orthorhombic K5Au4O8F in Pmmm
functional: DFT-r2SCAN
magnetic moment: 0.00 μB/atom

triclinic Cs4MnS5 in P-1
functional: DFT-r2SCAN
density: 3.67 g/cm³
energy above competing phases: 47 meV/atom
cohesive energy: 3.19 eV/atom

trigonal K6S5 in P31m
functional: HSEsol
calculated band gap: 2.69 eV

monoclinic C6H6O4N2S in Cc
functional: r2SCAN+D4
density: 1.76 g/cm³
energy above competing phases: 409 meV/atom

hexagonal Hg3AsS4Cl in P63mc
functional: HSE06+D3
magnetic moment: 0.00 μB/atom

orthorhombic SO2 in Aea2
functional: r2SCAN+rVV10
formation energy: -1.07 eV/atom

Na3VCl6 in P21/c
functional: r2SCAN+rVV10
calculated least direct gap: 0.92 eV

alpha-Sr2VO4
functional: DFT-HSE06
volume: 13.1 Å³/atom
experiment: volume 13.22 Å³/atom (diffraction)

cubic NdAu2In in Fm-3m
functional: r2SCAN+rVV10
density: 12.36 g/cm³
energy above competing phases: -38 meV/atom
states at Fermi level: 0.37 per eV per atom

BaFe2Se3 in Amm2
functional: r2SCAN+rVV10
largest atomic moment: 3.17 μB
magnetisation: 0.00 T
lead of parallel spins over the best other order: -173 meV per magnetic atom
experiment: BaFe2Se3 (orthorhombic Pnma): ordered moment 2.8 μB (powder, for Fe, neutron scattering)

YCr(BO3)2 in R-3, element: Cr
functional: PBEsol+U+V (U and V by linear response)
largest moment of an atom by PBEsol+U+V: 2.52 μB

tetragonal La4ThP3S2 in I4/mmm
functional: DFT-r2SCAN
volume: 26.4 Å³/atom

monoclinic Na2Co5I12 in P2/m
functional: r2SCAN+U
remark: the magnetic order is undecided
magnetic moment: 0.16 μB/atom

tetragonal NbO(PO4)
functional: DFT-r2SCAN
magnetic moment: 0.00 μB/atom

Li3Mn2GeP in P4mm
functional: DFT-PBE
density: 3.77 g/cm³
energy above competing phases: 143 meV/atom
cohesive energy: 3.15 eV/atom
states at Fermi level: 0.18 per eV per atom

monoclinic KSbS2 in C2/c
functional: DFT-PBE
formation energy: -0.76 eV/atom

KGdTe2 in R-3m
functional: DFT-PBE
largest atomic moment: 6.92 μB
magnetisation: 0.00 T
lead of parallel spins over the best other order: -5 meV per magnetic atom

monoclinic Sm2MnVO6 in P21/c
functional: r2SCAN+U
density: 7.01 g/cm³
energy above competing phases: 1 meV/atom

H3B7O6S3 in R3
functional: DFT-PBE
density: 0.75 g/cm³
energy above competing phases: 55 meV/atom
cohesive energy: 5.44 eV/atom

LiFeN in Pnma
functional: r2SCAN+rVV10
formation energy: -0.41 eV/atom

rhombohedral Mn2TiO4 in R3m
functional: r2SCAN+U
density: 4.49 g/cm³
energy above competing phases: 68 meV/atom
experiment: Mn2TiO4 (β, cubic spinel, Fd-3m): density 4.49 g/cm³ (X-ray density)

cubic Cs2NaAlF6 in Fm-3m
functional: PBE0
formation energy: -3.28 eV/atom

monoclinic Mn3F8 in P21/c
functional: r2SCAN+U+rVV10
bipolar splitting: 0.00 eV

VTcCl6 in P1
functional: r2SCAN+rVV10
formation energy: -1.38 eV/atom